Within DFT-PBE, tetragonal Mo5Ge3 (I4/mcm) is found to have a cell length a of 9.892 Å and a c lattice constant of 4.994 Å. In experiments on it, a = 9.845, c = 4.965 Å (single crystal, single-crystal diffraction).
Within DFT-r2SCAN, α-gallium(III) oxide is found to have a cell length a of 4.998 Å and a c lattice constant of 13.47 Å. Measurements on it find a = 4.982, c = 13.433 Å (powder).
C incorporated on the N sublattice (CN) (next to 1 Ge and 2 Sn) in hexagonal ordered Sn1.5Ge1.5N4 (P-6) (1 out of 16) was studied in DFT-r2SCAN, where its cell length a equals 8.441 Å, its c lattice constant equals 3.264 Å, its mean dopant-site bond length (CN = 3) equals 2.001 Å and its change in cell volume per atom equals 0.963 %.
Au substituting for Cu in MgCuAl2 (Cmcm) (1 in 8) was studied in DFT-PBEsol, where its cell length a equals 3.979 Å, its lattice constant b equals 9.271 Å, its c lattice constant equals 7.112 Å, its mean dopant-site bond length (CN = 9) equals 2.667 Å and its change in cell volume per atom equals 1.296 %.